First-principles data

r²SCAN+rVV10 gives In4S3Te3 [C2/m] a volume of 27.8 Å³/atom.
WC gives Hf2SiO [No. 166] a mean Fermi velocity of 3.680 10⁵ m/s.
PBE predicts that Na5LiS6 [No. 38] ((001)-plane biaxial strain: -0.75%) has a longest distance from Li to its first shell of neighbours of 2.845 Å and a strain normal to the (001) plane of 0.452 %.
AM05 gives Ta2TiN3 [No. 187] (under an applied pressure of 4 GPa) a density of states within about 0.2 eV of the Fermi level of 0.404 states/eV per atom.
PBEsol gives Al5Ga3 [C2/m] (remark: doubtful) a density of states at the Fermi level of 0.411 states/eV per atom.
rev-vdW-DF2 gives MnI2 [P-3m1] (at 2 GPa) (remark: not the ground state) a volume of 30.4 Å³/atom.
PBEsol gives ordered Cd0.8Hg0.2Te [No. 82] a bulk modulus of 42 GPa.
r²SCAN predicts that rubidium hexafluoroplatinate(IV) [No. 164] (under +1.5% shear between [11-20] and [1-100]) has a lowest optical phonon at the zone centre (negative if imaginary) of 75.84 cm⁻¹, a mean electronic relative permittivity of 2.370 and a long-wavelength refractive index (mean over directions) of 1.540. As measured, unstrained Rb2PtF6 (P-3m1) has a refractive index of 1.541 (single crystal, middle principal value).
PBE predicts that HfWCN [No. 160] has a density of states within about 0.2 eV of the Fermi level of 0.312 states/eV per atom and a mean Fermi velocity of 6.390 10⁵ m/s.
PET-OMAD-S+D3(BJ) (machine-learned potential) gives AsPTe3 [No. 12] (remark: without LO-TO splitting) a highest zone-center phonon frequency of 271 cm-1.
r²SCAN+D3(BJ) predicts that chalcopyrite-type ZGP (+1.5% [001] uniaxial strain, lateral dimensions fixed) has a calculated smallest direct gap of 1.754 eV. Experimentally, unstrained ZnGeP2 (chalcopyrite, I-42d) has a smallest direct gap of 2.34 eV (298 K, at Gamma).
PET-OMat-S (machine-learned potential) predicts that 4H-SiC [P63mc] (+0.5% biaxial strain in the (0001) plane) (remark: without LO-TO splitting) has a highest zone-center phonon frequency of 896 cm-1. Experimentally, unstrained SiC (3-layer polytype, F-43m) has a highest zone-centre phonon of 795 cm⁻¹ (Raman).
PBE gives ErCoB4 [Pbam] a formation energy of -0.62 eV/atom.
revPBE predicts that HfTi3NbN5 [No. 160] has a density of states within about 0.2 eV of the Fermi level of 0.410 states/eV per atom.
PET-OMAD-S (machine-learned potential) predicts that galena (PbS) [Fm-3m] (+3% uniaxial strain along [110]) has a volume of 25.9 Å³/atom. Measurements on unstrained PbS (Fm-3m) find a volume of 26.15 Å³/atom (diffraction).
PBE predicts that rutile-type zinc difluoride (uniaxial strain ∥ [001]: +1.5%) has an energy relative to the unstrained cell of 0.872 meV/atom and a uniaxial stress, positive in tension of 1.620 GPa.
GFN1-xTB (tight binding) gives a sheet of ZrSe2 (-1.2% uniaxial strain along a shortest lattice vector) a calculated smallest direct gap of 0.623 eV.
PBE gives G-phase Zr6Co16Si7 a net magnetic moment of 0.00 μB/atom.
PBE predicts that α-cobalt sulphate (spin-paired calculation) has a volume of 10.6 Å³/atom. Experiment gives CoSO4 (Pnma) a volume of 11.45 Å³/atom (diffraction).
PBEsol predicts that BaCaTi2O6 [Pm] (at 4 GPa) has a longest distance from Ti to its first shell of neighbours of 2.056 Å and a change in volume of -2.550 %.
MACE-MPA-0 (machine-learned potential) predicts that hafnium orthosilicate [No. 4] has a formation energy of -3.09 eV/atom. Measurements on HfSiO4 (I41/amd) find a formation enthalpy of -2050 kJ/mol (powder, 298 K, drop solution calorimetry).
MACE-MPA-0 (machine-learned potential) gives bismuth(III) arsenate [No. 82] (remark: doubtful: the cell is unstable against strain in DFT) an elastic constant C11 of 1.25 GPa, an elastic constant C12 of 19.17 GPa, an elastic constant C13 of 7.66 GPa, an elastic constant C33 of 8.07 GPa and an elastic constant C44 of -6.67 GPa.
GLLB-SC gives GeC3O8 [No. 5] ((001) in-plane biaxial strain of +4.5%, no out-of-plane cell relaxation) a mean electron effective mass of 1.01 m_e.
PBE predicts that mercuric telluride [No. 216] (remark: doubtful) has a shear modulus (Hill average) of 12.42 GPa, a Young's modulus (Hill average) of 33.26 GPa, an elastic constant C11 of 43.52 GPa, an elastic constant C12 of 29.75 GPa, an elastic constant C44 of 18.43 GPa and a Poisson's ratio (Hill average) of 0.339. In experiments on it, the shear modulus is 14.7 GPa, the Young's modulus is 39.4 GPa (290 K, Hill average from single-crystal stiffnesses), the C11 is 53.86 GPa (single crystal, 290 K, ultrasonic), the C12 is 36.6 GPa (zinc blende, 300 K), the C44 is 21.2 GPa (cubic) and the Poisson's ratio is 0.344 (isotropic average of measured elastic constants).